Calculated properties

GGA-PBEsol gives a neutral gallium vacancy defect in gallium arsenide (GaAs) [P3m1] (36-atom simulation cell) an average outward displacement of the defect's nearest neighbors of -0.234 Å and a maximum atomic displacement in the host lattice of 0.340 Å.

GGA-PBE predicts that the (001) surface of AlPO4 [P21] (4.5 Å film) has an average nearest-neighbour interatomic distance of 1.585 Å, a distance between the top and bottom atomic planes of the slab of 2.430 Å and a smallest interatomic separation of 1.540 Å.

r2SCAN+D3(BJ) gives CdI2-type tin diselenide an atomic volume of 26.3 Å^3/atom. Experimentally, it has a volume of 25.73 Å³/atom (diffraction).

r²SCAN gives nickel-site copper in Al4 Ni1 Zn1 [I422] (substituted fraction x = 1/4) (remark: doubtful: it includes the strain energy of another functional's geometry) a substitutional energy of 0.96 eV.

PBE0@PBE predicts that As2 Ga3 P1 [P3m1] has a computed smallest valence-to-conduction band gap at the same k-point of 2.352 eV.

SevenNet-l3i5 (machine-learned potential) gives a neutral nitrogen vacancy defect in rock-salt zirconium nitride [Fm-3m] (32-atom cell, Zr-rich growth conditions) an E_form of -0.38 eV.

GGA-PBE gives a neutral germanium vacancy defect in Ge1 O4 Si1 [P2₁/c] (36-atom simulation cell) (remark: doubtful: the moment doesn't fit the electron count, so bands are partly filled on this k-mesh) a net magnetic moment of the simulation cell (spin only) of 3.511 μB and a highest spin moment of any atom of 0.398 μB.

PBE+D3(BJ) predicts that a (110)-oriented surface of rock-salt lithium chloride [Fm-3m] (7.2 Å slab) (remark: doubtful: it includes the strain energy of another functional's geometry) has a surface energy σ of 0.50 J/m².

PET-MAD-S 1.6 (machine-learned potential) predicts that S8 Sn1 Ti2 Zr1 [Pm] (remark: doubtful: it includes the strain energy of another functional's geometry) has a formation energy of -1.31 eV/atom.

GGA-PBEsol gives a sheet of W2MoReS8 [Pm] (2 layers) a density of states N(E) averaged over approximately EF ± 0.2 eV of 0.444 states/eV per atom.

PET-MAD-S 1.6 (machine-learned potential) predicts that a neutral fluorine interstitial in S4 Ta1 W1 [P-6m2] (24-atom supercell, elemental reference states) (remark: doubtful: it includes the strain energy of another functional's geometry) has an E_form of -0.27 eV.

GGA-PBE gives a (10-10)-oriented surface of tungsten mononitride (WN) [P6₃mc] (5.0 Å slab) (remark: doubtful: it includes the strain energy of another functional's geometry) a surface energy σ of 0.94 J/m².

GGA-PBE gives a neutral Li-on-Pd antisite in Li2PdAl [F-43m] (32-atom cell) an average outward displacement of the defect's nearest neighbors of 0.059 Å and a maximum atomic displacement in the host lattice of 0.118 Å.

r2SCAN+rVV10 predicts that the (110) surface of MnFeNi [I4mm] (8.6 Å film) has a density of states N(E) averaged over approximately EF ± 0.2 eV of 0.676 states/eV per atom, a spin polarization near the Fermi level of -44.94 % and a highest spin moment of any atom of 4.003 μB.

SevenNet-l3i5 (machine-learned potential) gives a neutral sulfur vacancy defect (site 4 of 4) in Mo3 Re1 S8 [Pmm2] (24-atom supercell, elemental reference states) (remark: doubtful: it includes the strain energy of another functional's geometry) an E_form of 2.11 eV.

SevenNet-l3i5 (machine-learned potential) predicts that Cr2Tl [I4/mmm] has a formation energy of 0.53 eV/atom.